First-principles data

CuMoO4-III [P-1], Cl substituting for O (next to 1 Cu and 2 Mo), 12.5% Cl / HSE06 (remark: not the ground state; doubtful) / computed widest band gap in the vicinity of the Fermi level 0.972 eV
SnHgRbCs [Amm2, orthorhombic], neutral mercury interstitial (Hg$_{\mathrm{i}}$), 32 atoms/cell / HISS / computed widest band gap in the vicinity of the Fermi level 0.681 eV / computed gap between the highest occupied and lowest unoccupied levels 0.681 eV
Bi$_2$Se$_3$O$_{10}$ [C2/c, monoclinic] / TPSS / computed widest band gap in the vicinity of the Fermi level 3.860 eV / computed gap between the highest occupied and lowest unoccupied levels 3.860 eV
In2Ga3As4Sb [I-4m2] / HSE06 / computed widest band gap in the vicinity of the Fermi level 0.425 eV / computed gap between the highest occupied and lowest unoccupied levels 0.425 eV
SnZrHf$_2$Se$_8$ [P3m1, trigonal], selenium-site bromine (Br$_{\mathrm{Se}}$) (site 3 of 8), 1 in every 24 substituted / DD-RSH-CAM (remark: doubtful) / computed widest band gap in the vicinity of the Fermi level 0.538 eV / total spin magnetic moment of the cell 0.500 Bohr magnetons / largest local spin magnetic moment μ$_{spin}$ 0.118 Bohr magnetons
caesium nitrite [P3$_1$21, trigonal] / optPBE-vdW (remark: doubtful) / computed widest band gap in the vicinity of the Fermi level 2.499 eV
ordered In$_{0.2}$Ga$_{0.8}$P$_{0.6}$As$_{0.4}$ [I$\bar{4}$m2, tetragonal], arsenic-site germanium (Ge$_{\mathrm{As}}$), 1 in every 6 substituted / HSE06 / computed widest band gap in the vicinity of the Fermi level 1.185 eV / computed gap between the highest occupied and lowest unoccupied levels 0.000 eV
corundum-type In2O3 [R-3c], Y substituting for In, 1 in 12 / M05-2X / computed widest band gap in the vicinity of the Fermi level 6.654 eV / computed gap between the highest occupied and lowest unoccupied levels 6.654 eV [expt.: undoped In2O3 (rhombohedral (corundum-type), from the matched diffraction card and hexagonal indexing, R-3c): optical gap = 3.08 eV (powder, UV-visible absorption)]
CuCsS$_4$ [P2$_1$2$_1$2$_1$, orthorhombic], sulfur-site selenium (Se$_{\mathrm{S}}$) (next to 1 Cu and 1 S), 1 in every 32 substituted / HSE06 / computed widest band gap in the vicinity of the Fermi level 2.801 eV / computed gap between the highest occupied and lowest unoccupied levels 2.801 eV
AuSr$_2$Sb [Fm$\bar{3}$m, cubic] / r²SCAN / computed widest band gap in the vicinity of the Fermi level 0.847 eV / computed gap between the highest occupied and lowest unoccupied levels 0.847 eV
ZrCa$_6$Se$_8$ [Fm$\bar{3}$m, cubic] / CAM-B3LYP / computed widest band gap in the vicinity of the Fermi level 5.271 eV / computed gap between the highest occupied and lowest unoccupied levels 5.271 eV
NaMn3O6 [C2/m], S substituting for O (site 1 of 2), 1 in 18 / r²SCAN / computed widest band gap in the vicinity of the Fermi level 1.552 eV / computed gap between the highest occupied and lowest unoccupied levels 0.000 eV
FeNa$_2$Se$_2$ [Ibam, orthorhombic] / HISS (remark: not the ground state) / computed widest band gap in the vicinity of the Fermi level 2.355 eV / computed gap between the highest occupied and lowest unoccupied levels 2.355 eV / largest local spin magnetic moment μ$_{spin}$ 3.577 Bohr magnetons
YK$_3$Cl$_6$ [R$\bar{3}$, rhombohedral] / r²SCAN / computed widest band gap in the vicinity of the Fermi level 5.989 eV / computed gap between the highest occupied and lowest unoccupied levels 5.989 eV
hexagonal gallium mononitride, gallium-site arsenic (As$_{\mathrm{Ga}}$), 1 in every 18 substituted / HSEsol / computed widest band gap in the vicinity of the Fermi level 2.102 eV / computed gap between the highest occupied and lowest unoccupied levels 2.102 eV [expt.: undoped GaN (2H, P63mc): band gap = 3.4 eV]
AgInSe2O8 [C2/m], N substituting for O (site 2 of 3), 1 in 32 / HSE06 / computed widest band gap in the vicinity of the Fermi level 1.869 eV / computed gap between the highest occupied and lowest unoccupied levels 1.869 eV / total spin magnetic moment of the cell 1 Bohr magnetons / largest local spin magnetic moment μ$_{spin}$ 0.490 Bohr magnetons
chalcopyrite-type zinc germanium diphosphide / SG4 / computed widest band gap in the vicinity of the Fermi level 1.053 eV / computed gap between the highest occupied and lowest unoccupied levels 1.053 eV [expt.: band gap = 2.2 eV]
M-type LuTaO4 [C2/c], Bi substituting for Lu, 1 in 4 / DD-RSH-CAM / computed widest band gap in the vicinity of the Fermi level 5.873 eV / computed gap between the highest occupied and lowest unoccupied levels 5.873 eV
AlB$_2$P$_2$As [Cmc2$_1$, orthorhombic] / DD-r²SCANH / computed widest band gap in the vicinity of the Fermi level 1.107 eV / computed gap between the highest occupied and lowest unoccupied levels 1.107 eV
MnKCO$_3$F [P$\bar{6}$c2, hexagonal], neutral vacant potassium site (Va$_{\mathrm{K}}$), 42 atoms/cell / HSE06 (remark: not the ground state) / computed widest band gap in the vicinity of the Fermi level 4.366 eV / computed gap between the highest occupied and lowest unoccupied levels 0.000 eV / total spin magnetic moment of the cell 29 Bohr magnetons / largest local spin magnetic moment μ$_{spin}$ 4.507 Bohr magnetons
ordered Ga$_{1.5}$Al$_{0.5}$Se$_{0.5}$Te$_{2.5}$ [Cm, monoclinic] / MN12-SX / computed widest band gap in the vicinity of the Fermi level 1.265 eV / computed gap between the highest occupied and lowest unoccupied levels 1.265 eV
GaHg$_2$CuTe$_4$ [I$\bar{4}$, tetragonal], neutral vacant tellurium site (Va$_{\mathrm{Te}}$), 32 atoms/cell / HSE12 / computed widest band gap in the vicinity of the Fermi level 1.301 eV / computed gap between the highest occupied and lowest unoccupied levels 1.301 eV
SiSSe [C2/m], As substituting for S, 10% As / evGW@r²SCAN / computed widest band gap in the vicinity of the Fermi level 2.724 eV / computed gap between the highest occupied and lowest unoccupied levels 2.724 eV
spinel zinc cobaltite / HSE06 / computed widest band gap in the vicinity of the Fermi level 3.293 eV / computed gap between the highest occupied and lowest unoccupied levels 3.293 eV [expt.: ZnCo2O4 (Fd-3m): optical gap = 2.26 eV (film, optical transmission)]
ordered PbS$_{0.5}$Se$_{0.25}$Te$_{0.25}$ [Pm, monoclinic], neutral antisite sulfur on the selenium sublattice (S$_{\mathrm{Se}}$), 32 atoms/cell / SG4 / computed widest band gap in the vicinity of the Fermi level 0.265 eV / computed gap between the highest occupied and lowest unoccupied levels 0.265 eV
Zn$_3$Cs$_2$S$_4$ [Ibam, orthorhombic], neutral vacant sulfur site (Va$_{\mathrm{S}}$), 36 atoms/cell / r²SCAN+D4 / computed widest band gap in the vicinity of the Fermi level 2.509 eV / computed gap between the highest occupied and lowest unoccupied levels 2.509 eV
palmierite-type Ba3Nb2O8 [R-3m] / DSH / computed widest band gap in the vicinity of the Fermi level 7.652 eV / computed gap between the highest occupied and lowest unoccupied levels 7.652 eV
Be2H4BNO3F2 [R3], neutral Be interstitial, 52-atom cell / DD-PBE0 / computed widest band gap in the vicinity of the Fermi level 9.715 eV / computed gap between the highest occupied and lowest unoccupied levels 9.715 eV [expt.: undoped Be2H4BNO3F2 (R32): optical gap = 8.12 eV (UV absorption edge)]
ZnAg$_2$SiTe$_4$ [I$\bar{4}$, tetragonal], silicon-site antimony (Sb$_{\mathrm{Si}}$), doped with 12.5% antimony / HSE06 / computed widest band gap in the vicinity of the Fermi level 0.363 eV / total spin magnetic moment of the cell 1 Bohr magnetons / largest local spin magnetic moment μ$_{spin}$ 0.115 Bohr magnetons
PtCuSr$_3$O$_6$ [C2/c, monoclinic], platinum-site niobium (Nb$_{\mathrm{Pt}}$), 1 in every 4 substituted / HSE06 (remark: not the ground state; doubtful) / computed widest band gap in the vicinity of the Fermi level 1.852 eV
copper(I) chromite [C2/m, monoclinic], neutral hydrogen interstitial (H$_{\mathrm{i}}$), 32 atoms/cell / optB88-vdW / computed widest band gap in the vicinity of the Fermi level 0.454 eV / computed gap between the highest occupied and lowest unoccupied levels 0.137 eV [expt.: undoped CuCrO2 (R-3m): band gap = 3.2 eV]
Ca2CdAs2 [Cmc21] / DSH / computed widest band gap in the vicinity of the Fermi level 1.799 eV / computed gap between the highest occupied and lowest unoccupied levels 1.799 eV [expt.: band gap = 1.0 eV (UV/vis absorption)]